First-principles data

Compound; Symmetry; System; Theory; Remark; Result; experimental value
Co2Ni3Cu2; Cm; -0.8% uniaxial strain parallel to [001]; PET-OMat-S (machine-learned potential); -; atomic volume 11.0 Å³ per atom; -
Ga5AlAs6; Cm; -; GFN1-xTB (tight binding); -; Debye temperature derived from elastic moduli 284.6 K; -
ordered CdS0.25Se0.25Te0.5; P3m1; -; GGA-PBEsol; -; atomic volume 30.0 Å³ per atom; -
ordered Cd0.5Zn0.5Se0.5S0.5; Pmm2; -2% biaxial strain parallel to (001); PBE+D4; -; atomic volume 23.5 Å³ per atom; -
GeBiSb3Te7; P3m1; -3.6% biaxial strain parallel to (0001); rev-vdW-DF2; -; strain perpendicular to the (0001) plane 4.141 %; -
Sc4Se3Te3; -; sheet; revTPSS; doubtful: it includes the strain energy of another functional's geometry; formation energy per atom -1.48 eV/atom; -
B2 nickel monoaluminide; Pm-3m; -; PET-OMat-S (machine-learned potential); without LO-TO splitting; maximum zone-center phonon frequency (no LO-TO splitting) 293 cm^-1; -
GaAlP2; R3m; -; GGA-PBE; -; atomic volume 20.9 Å³ per atom; -
hollandite-type KIr4O8; I4/m; +1% uniaxial strain parallel to [001]; GGA-PBE; -; average transverse strain -0.330 %; -
HfCo2; Fd-3m; -; GGA-PBEsol; -; "unit-cell edge length a 6.770 Å; volumetric mass density 12.69 g/cm3; mean nearest-neighbour (NN) spacing 2.531 Å"; a = 6.896 Å (C15, 298 K)
ordered WS1.75Se0.25; P3m1; -0.5% biaxial strain parallel to (0001); PBE+D3(BJ); -; me* 0.53 mₑ; -
MoSn3S8; R-3m; -1.2% biaxial strain parallel to (11-20); RPBE; doubtful: the run may have ended in a false, metastable or unconverged electronic or spin state; "DOS within ~0.4 eV of EF 0.477 states/eV per atom; maximum local spin moment 0.000 μ_B"; -
MnFeCo; P3m1; -; MEAM (force field); -; atomic volume 11.7 Å³ per atom; -
zirconium disulfide; P-3m1; -2.25% biaxial strain parallel to (0001), zero out-of-plane strain; GW (G0W0 from PBE); -; theoretical bandgap 1.24 eV; unstrained ZrS2 (C6, P-3m1): band gap 1.68 eV (indirect)
MoTa3Co8; P3m1; -; MS2; -; theoretical bandgap 0.00 eV; -
AgCdN; P63/mmc; -; r²SCAN; doubtful; DOS within ~0.2 eV of EF 0.114 states/eV per atom; -
NbMoS2Se2; P-6m2; -; PBE+D3(BJ); -; "volumetric mass density 5.961 g/cm3; mean nearest-neighbour (NN) spacing 2.495 Å; unit-cell edge length a 3.290 Å; c-axis length 12.21 Å; average Nb-site bond length (6 nearest neighbors) 2.463 Å"; -
ordered K0.5Li0.5NbO3; C2; +1.6% biaxial strain parallel to (001); GGA-PBEsol; doubtful; me* 4.27 mₑ; -
Al2O3; R-3; -; CHGNet 0.3.0 (machine-learned potential); -; Debye temperature derived from elastic moduli 811.7 K; Al2O3 (corundum, R-3c): Debye temperature 1040 K (approximate value)
CdZn3Te4; P3m1; -; Stillinger-Weber (force field); -; elastic tensor component C44 17.23 GPa; -
aluminum arsenide; -; 1 GPa; DFT-LDA; -; atomic volume 22.1 Å³ per atom; AlAs (F-43m) at ambient pressure: volume 22.67 Å³/atom (diffraction)
monoclinic gallium(III) oxide; -; -0.75% biaxial strain parallel to (010); GGA-PBEsol; -; atomic volume 10.5 Å³ per atom; unstrained Ga2O3 (C2/m): volume 10.44 Å³/atom (273 K, diffraction)
PbMgSeTe; R3m; -; PET-MAD-S 1.6 (machine-learned potential); -; atomic volume 27.8 Å³ per atom; -
RuNiAl2; P4/mmm; -1% biaxial strain parallel to (001); PET-OMat-S (machine-learned potential); -; wavenumber of the lowest-lying optical phonon at the Brillouin zone centre (negative if imaginary) 165.9 cm^-1; -